Simulation summary

According to LDA, L10 NiFe in P4/mmm has a K0 of 246 GPa.

Experimentally, Pd3Fe (atomically ordered cubic (Cu3Au type), Pm-3m) has a bulk modulus of 183 GPa (high-pressure powder neutron diffraction). At the MEAM (force field) level, tetragonal Pd3Fe in I4/mmm shows a K0 of 175 GPa.

At the PET-OMat-S (machine-learned potential) level, ZrNbIr2 in Amm2 shows a K0 of 209 GPa.

At the LDA level, orthorhombic Hg4SSe2Te in Amm2 shows a K0 of 55 GPa.

At the PBEsol level, tetragonal TaNbS8 in P422 shows a K0 of 74 GPa.

According to SevenNet-0 (machine-learned potential), monoclinic Al2Ga2SiO8 in C2/m has a K0 of 171 GPa.

At the PBE level, rhombohedral KSbS2 in R-3m (on the lattice of KYS2) shows a K0 of 43 GPa.

At the MACE-MPA-0 (machine-learned potential) level, Sr2MgOsO6 in Fm-3m shows a K0 of 123 GPa.

According to PET-OMAD-S (machine-learned potential), cubic Zn4TeSe3 in P-43m has a K0 of 58 GPa.

Measurements on ZrN (Fm-3m) find a bulk modulus of 249 GPa (cubic rocksalt). At the r²SCAN level, rock-salt ZrN in Fm-3m shows a K0 of 264 GPa.

At the PBEsol level, Ba3PbHf2O9 in P4/mmm shows a K0 of 152 GPa.

According to PET-OMat-S (machine-learned potential), orthorhombic Ti3CN2 in Cmcm has a K0 of 252 GPa.